Computed values

YPt2In (Fm-3m) / r²SCAN / theoretical band gap 0.00 eV
BaPtP (P-6m2) / r²SCAN / atomic volume 24.2 A^3/atom
Os2FeSi (Fm-3m) / r²SCAN / site magnetic moment (max.) 3.19 Bohr magnetons / saturation magnetization 0.91 T / magnitude of the spin polarization at the Fermi level 81 % / min(E_non-FM) − E_FM 19 meV per magnetic atom
YbUO2N (Pnma) / r²SCAN (remark: the magnetic order is undecided) / net magnetization 0.20 Bohr magnetons per atom
RbNaSiF6 (F-43m) / HSE / theoretical E_g (direct) 9.57 eV
Mn7V2O10 (P-1) / PBE+U (remark: the magnetic order is undecided) / site magnetic moment (max.) 4.23 Bohr magnetons / saturation magnetization 0.05 T / min(E_non-FM) − E_FM -35 meV per magnetic atom
LiYF4 (P4/nbm) / r2SCAN0 / atomic volume 11.6 A^3/atom [observed: LiYF4 (I41/a): volume = 11.93 Å³/atom (diffraction)]
TlCrCl3 (C2/c) / HSE / theoretical E_g (direct) 3.13 eV
Li2SiO3 (P3_1) / r²SCAN / ΔH_f -2.70 eV atom⁻¹ [observed: Li2SiO3 (orthorhombic, Cmc21): formation enthalpy = -1649.5 kJ/mol (298.15 K)]
KAsSe2 (Cc) / r²SCAN / atomic volume 32.4 A^3/atom [observed: KAsSe2 (P1): volume = 30.79 Å³/atom (diffraction)]
CuAlO(PO4) (C2/m) / r²SCAN / theoretical band gap 1.61 eV
CaCO3 (P4_1) / r²SCAN / theoretical band gap 5.43 eV
YCo4B4 (P4_2/nmc) / r²SCAN / density ρ 7.07 g/cm^3 / energy relative to competing phases 17 meV per atom / electronic density of states at the Fermi level N(E_F) 0.36 per eV per atom
Hf5Ni4Rh2As6 (P1) / r²SCAN / ΔH_f -0.84 eV atom⁻¹
Ba2HfSnO6 (Fm-3m) / G₀W₀@r2SCAN / min. E_g^dir (G0W0, r2SCAN start) 6.35 eV / minimum direct gap minus fundamental gap from G0W0 on top of r2SCAN 0.00 eV
LiVSi2O6 (P21/c) / r2SCAN+U / density ρ 3.38 g/cm^3 / energy relative to competing phases -15 meV per atom